Formula	Space group	System	Functional	Result	experiment
BiTa3O9	P2_1/m	-	r²SCAN+rVV10	volume per atom 13 Å³/atom	-
In2GeSe	P21/m	-	r²SCAN+rVV10	volume per atom 27 Å³/atom	-
AuTi5N4	R-3m	compare: mixture	RPBE against the same mixture relaxed again	RPBE formation energy with respect to the mixture of competing phases 26 meV per atom	-
VMo2O6	Pmn2_1	-	r²SCAN+U	mass density 5.69 g/cc; energy relative to competing phases 11 meV per atom; N(EF) 0.04 per eV per atom	-
Fe3Al2Si(10-13)	P-3m1	-	r2SCAN	surface energy γ 1.8 J/m²	-
Sr23Zr4TiO32	Cmmm	-	r2SCAN	net magnetization 0.0 μB/atom	-
YAgSn	P-62m	-	r2SCAN	modulus of elasticity in shear 44 GPa; elastic modulus 110 GPa	-
YInO3	P6_3cm	-	r²SCAN+rVV10	volume per atom 14 Å³/atom	volume = 13.86 Å³/atom (diffraction)